Within r²SCAN, Hf4PdCu (Cmmm, No. 65) (remark: metallic, and in good metals electrons carry most of the heat) is found to have a bulk-to-shear modulus ratio of 2.37, a longitudinal sound velocity of 4.05 km s⁻¹, a speed of sound (transverse waves) of 2.10 km s⁻¹, an average acoustic velocity of 2.35 km s⁻¹, a Debye characteristic temperature of 263 K and a κL,min of 0.65 W/(m K).

Within r2SCAN+rVV10, C34H44 (P-1) is found to have a bulk-to-shear modulus ratio of 2.22, a longitudinal sound velocity of 3.94 km s⁻¹, a speed of sound (transverse waves) of 2.09 km s⁻¹, an average acoustic velocity of 2.33 km s⁻¹, a Debye characteristic temperature of 346 K and a κL,min of 1.1 W/(m K).

anticotunnite Li2O was studied in r²SCAN, where its bulk-to-shear modulus ratio equals 1.59, its longitudinal sound velocity equals 8.21 km s⁻¹, its speed of sound (transverse waves) equals 4.80 km s⁻¹, its average acoustic velocity equals 5.33 km s⁻¹, its Debye characteristic temperature equals 808 K and its κL,min equals 2.6 W/(m K).

Ti2IrPdGa2 (P-6m2, No. 187) was studied in r²SCAN (remark: metallic, and in good metals electrons carry most of the heat), where its bulk-to-shear modulus ratio equals 3.28, its longitudinal sound velocity equals 4.74 km s⁻¹, its speed of sound (transverse waves) equals 2.21 km s⁻¹, its average acoustic velocity equals 2.48 km s⁻¹, its Debye characteristic temperature equals 300 K and its κL,min equals 0.84 W/(m K).

Lu6Si4O17 (P2/c) was studied in r²SCAN, where its bulk-to-shear modulus ratio equals 2.09, its longitudinal sound velocity equals 5.59 km s⁻¹, its speed of sound (transverse waves) equals 3.02 km s⁻¹, its average acoustic velocity equals 3.37 km s⁻¹, its Debye characteristic temperature equals 430 K and its κL,min equals 1.2 W/(m K).

Within r2SCAN+rVV10, BaPtSb (I41md, No. 109) (remark: metallic, and in good metals electrons carry most of the heat) is found to have a bulk-to-shear modulus ratio of 2.43, a longitudinal sound velocity of 3.55 km s⁻¹, a speed of sound (transverse waves) of 1.83 km s⁻¹, an average acoustic velocity of 2.05 km s⁻¹, a Debye characteristic temperature of 199 K and a κL,min of 0.43 W/(m K). In the lab, BaPtSb (P-6m2) shows a Debye temperature of 186 K (single crystal, calorimetric, low-temperature specific heat).

Within r²SCAN, TaPt6Al (P4/mmm, No. 123) (remark: metallic, and in good metals electrons carry most of the heat) is found to have a bulk-to-shear modulus ratio of 2.46, a longitudinal sound velocity of 4.63 km s⁻¹, a speed of sound (transverse waves) of 2.38 km s⁻¹, an average acoustic velocity of 2.66 km s⁻¹, a Debye characteristic temperature of 320 K and a κL,min of 0.85 W/(m K).

Within r²SCAN, TbAl3(BO3)4 (R32, No. 155) is found to have a bulk-to-shear modulus ratio of 2.28, a longitudinal sound velocity of 8.64 km s⁻¹, a speed of sound (transverse waves) of 4.55 km s⁻¹, an average acoustic velocity of 5.08 km s⁻¹, a Debye characteristic temperature of 727 K and a κL,min of 2.3 W/(m K).

Ni2VTe2Se (P21/m) was studied in r2SCAN+rVV10 (remark: metallic, and in good metals electrons carry most of the heat), where its bulk-to-shear modulus ratio equals 1.76, its longitudinal sound velocity equals 2.93 km s⁻¹, its speed of sound (transverse waves) equals 1.67 km s⁻¹, its average acoustic velocity equals 1.85 km s⁻¹, its Debye characteristic temperature equals 199 K and its κL,min equals 0.45 W/(m K).

MgNiBN (P4/nmm, No. 129) was studied in r²SCAN (remark: metallic, and in good metals electrons carry most of the heat), where its bulk-to-shear modulus ratio equals 1.87, its longitudinal sound velocity equals 8.00 km s⁻¹, its speed of sound (transverse waves) equals 4.47 km s⁻¹, its average acoustic velocity equals 4.98 km s⁻¹, its Debye characteristic temperature equals 689 K and its κL,min equals 2.0 W/(m K).

Within r²SCAN, Ho3In5 (Cmcm, No. 63) (remark: metallic, and in good metals electrons carry most of the heat) is found to have a bulk-to-shear modulus ratio of 2.34, a longitudinal sound velocity of 3.42 km s⁻¹, a speed of sound (transverse waves) of 1.78 km s⁻¹, an average acoustic velocity of 1.99 km s⁻¹, a Debye characteristic temperature of 202 K and a κL,min of 0.45 W/(m K).

Within r2SCAN+U, MnIn2F8 (C2/m, No. 12) is found to have a bulk-to-shear modulus ratio of 2.60, a longitudinal sound velocity of 5.06 km s⁻¹, a speed of sound (transverse waves) of 2.55 km s⁻¹, an average acoustic velocity of 2.86 km s⁻¹, a Debye characteristic temperature of 358 K and a κL,min of 1.0 W/(m K).

La8ZnIn2 (C2/m) was studied in r²SCAN (remark: metallic, and in good metals electrons carry most of the heat), where its bulk-to-shear modulus ratio equals 2.86, its longitudinal sound velocity equals 2.80 km s⁻¹, its speed of sound (transverse waves) equals 1.37 km s⁻¹, its average acoustic velocity equals 1.54 km s⁻¹, its Debye characteristic temperature equals 143 K and its κL,min equals 0.30 W/(m K).

Cr2VSe4 (C2/m, No. 12) was studied in r²SCAN, where its bulk-to-shear modulus ratio equals 1.45, its longitudinal sound velocity equals 4.75 km s⁻¹, its speed of sound (transverse waves) equals 2.85 km s⁻¹, its average acoustic velocity equals 3.15 km s⁻¹, its Debye characteristic temperature equals 348 K and its κL,min equals 0.80 W/(m K).

AgInGa6 (Pmm2, No. 25) was studied in r²SCAN (remark: metallic, and in good metals electrons carry most of the heat), where its bulk-to-shear modulus ratio equals 3.39, its longitudinal sound velocity equals 3.48 km s⁻¹, its speed of sound (transverse waves) equals 1.60 km s⁻¹, its average acoustic velocity equals 1.80 km s⁻¹, its Debye characteristic temperature equals 201 K and its κL,min equals 0.52 W/(m K).

Nb5Mo4Ru (P4/mmm, No. 123) was studied in r²SCAN (remark: metallic, and in good metals electrons carry most of the heat), where its bulk-to-shear modulus ratio equals 2.69, its longitudinal sound velocity equals 6.00 km s⁻¹, its speed of sound (transverse waves) equals 2.99 km s⁻¹, its average acoustic velocity equals 3.36 km s⁻¹, its Debye characteristic temperature equals 392 K and its κL,min equals 1.0 W/(m K).

Within r2SCAN+rVV10, Sr3Te2S (I4/mmm) is found to have a bulk-to-shear modulus ratio of 1.54, a longitudinal sound velocity of 4.08 km s⁻¹, a speed of sound (transverse waves) of 2.41 km s⁻¹, an average acoustic velocity of 2.67 km s⁻¹, a Debye characteristic temperature of 245 K and a κL,min of 0.47 W/(m K).

Within r²SCAN, Zr4TaRu5 (P4/mmm, No. 123) (remark: metallic, and in good metals electrons carry most of the heat) is found to have a bulk-to-shear modulus ratio of 2.49, a longitudinal sound velocity of 5.53 km s⁻¹, a speed of sound (transverse waves) of 2.83 km s⁻¹, an average acoustic velocity of 3.17 km s⁻¹, a Debye characteristic temperature of 367 K and a κL,min of 0.94 W/(m K).

Ni5Ge (C2/m) was studied in r²SCAN (remark: metallic, and in good metals electrons carry most of the heat), where its bulk-to-shear modulus ratio equals 2.57, its longitudinal sound velocity equals 5.86 km s⁻¹, its speed of sound (transverse waves) equals 2.96 km s⁻¹, its average acoustic velocity equals 3.32 km s⁻¹, its Debye characteristic temperature equals 447 K and its κL,min equals 1.3 W/(m K).

SrMg6Zn2 (P4/mmm) was studied in r²SCAN (remark: metallic, and in good metals electrons carry most of the heat), where its bulk-to-shear modulus ratio equals 2.39, its longitudinal sound velocity equals 4.64 km s⁻¹, its speed of sound (transverse waves) equals 2.41 km s⁻¹, its average acoustic velocity equals 2.69 km s⁻¹, its Debye characteristic temperature equals 280 K and its κL,min equals 0.64 W/(m K).

BiInS (Pnma, No. 62) was studied in r2SCAN+rVV10, where its bulk-to-shear modulus ratio equals 1.76, its longitudinal sound velocity equals 2.84 km s⁻¹, its speed of sound (transverse waves) equals 1.62 km s⁻¹, its average acoustic velocity equals 1.80 km s⁻¹, its Debye characteristic temperature equals 175 K and its κL,min equals 0.36 W/(m K).

SrPdAu11 (C2/m, No. 12) was studied in r²SCAN (remark: metallic, and in good metals electrons carry most of the heat), where its bulk-to-shear modulus ratio equals 5.24, its longitudinal sound velocity equals 3.14 km s⁻¹, its speed of sound (transverse waves) equals 1.22 km s⁻¹, its average acoustic velocity equals 1.39 km s⁻¹, its Debye characteristic temperature equals 154 K and its κL,min equals 0.43 W/(m K).

GaNb4Te4Se4 (F-43m, No. 216) was studied in r2SCAN+rVV10, where its bulk-to-shear modulus ratio equals 2.19, its longitudinal sound velocity equals 3.92 km s⁻¹, its speed of sound (transverse waves) equals 2.09 km s⁻¹, its average acoustic velocity equals 2.33 km s⁻¹, its Debye characteristic temperature equals 236 K and its κL,min equals 0.52 W/(m K).

Within r²SCAN, Zr6MnAu (I4/mmm, No. 139) (remark: metallic, and in good metals electrons carry most of the heat) is found to have a bulk-to-shear modulus ratio of 2.95, a longitudinal sound velocity of 4.32 km s⁻¹, a speed of sound (transverse waves) of 2.09 km s⁻¹, an average acoustic velocity of 2.35 km s⁻¹, a Debye characteristic temperature of 252 K and a κL,min of 0.62 W/(m K).